Computed values

Ga$_{2}$TeSe (R3m, rhombohedral), +1.5% uniaxial strain along [1-100]
functional: PBE+D3(BJ)
lowest zone-centre optic mode frequency (negative when imaginary): 49.02 cm-1

ZrTi$_{4}$N$_{5}$ (R$\bar{3}$m, rhombohedral), +0.8% biaxial strain in the (0001) plane
functional: LDA
volume: 9.7 Å³/atom

YScGa2N4 (Cm)
functional: PBE
formation energy from the elements: -0.80 eV/atom

IrCu$_{2}$Al$_{6}$ (P2/m, monoclinic), at 4 GPa
functional: LDA
density of states within about 0.2 eV of the Fermi energy: 0.322 states/eV per atom

TaVN2 (P-6)
functional: r²SCAN
volume: 10.3 Å³/atom

C14 NbCo$_{2}$
functional: TPSS
net spin moment: 0.45 μB/atom

YPtBi (F-43m)
functional: LDA
crystal density: 11.47 g/cc
mean nearest-neighbour (NN) spacing: 2.851 Å
lattice parameter along the a axis: 6.585 Å
⟨d⟩ from the Y site to its 4 NNs: 2.851 Å
experiment: a = 6.65 Å (half-Heusler, powder X-ray diffraction)

Zr2Rh (I4/mcm), -1.5% biaxial strain in the (001) plane
functional: r²SCAN
volume: 19.6 Å³/atom

AlB2-type NbB$_{2}$ (P6/mmm, hexagonal)
functional: rev-vdW-DF2
volume: 9.3 Å³/atom

Nb3NiSe6 (P6322)
functional: PBEsol
remark: not the ground state
computed bandgap energy: 0.00 eV

CsAgO (I4/mmm, tetragonal), +2% biaxial strain in the (001) plane
functional: HSE06
computed direct band gap: 2.625 eV

rock-salt CaS (Fm-3m), +1.5% biaxial strain in the (001) plane
functional: GW (G₀W₀@LDA)
computed direct band gap: 5.121 eV
experiment: unstrained CaS (NaCl structure, Fm-3m): smallest direct gap = 5.34 eV (2 K, at X)

InAlSb2 (P-4m2)
functional: PBEsol
volume: 31.8 Å³/atom

Ba$_{3}$Ti$_{2}$ZrO$_{9}$ (Cmmm, orthorhombic)
functional: optB88-vdW
computed bandgap energy: 2.07 eV

LaNi$_{2}$Ge$_{2}$ (I4/mmm, tetragonal)
functional: PBEsol
formation energy from the elements: -0.73 eV/atom

MgNb$_{2}$O$_{6}$ (Cmmm, orthorhombic)
functional: MACE-MPA-0 (machine-learned potential)
volume: 12.0 Å³/atom
experiment: MgNb2O6 (Pbcn): volume = 11.31 Å³/atom (diffraction)

PbGe (F$\bar{4}$3m, cubic), on the lattice of SnGe
functional: PBE
density of states within about 0.2 eV of the Fermi energy: 0.137 states/eV per atom

InGaSb$_{2}$ (P3m1, trigonal)
functional: PBEsol
lowest zone-centre optic mode frequency (negative when imaginary): 31.87 cm-1

Ru$_{11}$Co (Pmm2, orthorhombic)
functional: PBE
volume: 13.5 Å³/atom

ordered In0.25Ga0.25Al0.5P (R3m), biaxially strained by -3% in the (0001) plane
functional: PBEsol
lowest zone-centre optic mode frequency (negative when imaginary): 48.57 cm-1

YScGa$_{6}$N$_{8}$ (C2/m, monoclinic)
functional: PET-OMat-S (machine-learned potential)
volume: 10.8 Å³/atom

CrPSe$_{4}$, atomically thin sheet
functional: rSCAN
net spin moment: 0.50 μB/atom

RuFe$_{3}$Pb$_{4}$ (R3, rhombohedral)
functional: PBEsol
crystal density: 12.12 g/cc
mean nearest-neighbour (NN) spacing: 2.635 Å
lattice parameter along the a axis: 7.370 Å
unit-cell parameter c: 9.592 Å
⟨d⟩ from the Pb site to its 13 NNs: 3.073 Å

α-GeSe (Pnma), +2% biaxial strain in the (100) plane, other dimensions held
functional: rVV10
remark: without LO-TO splitting
highest-frequency Γ mode without LO–TO splitting: 211 cm-1
experiment: unstrained GeSe (gamma, hexagonal layered, P63mc): highest zone-centre phonon = 269 cm⁻¹ (Raman spectroscopy)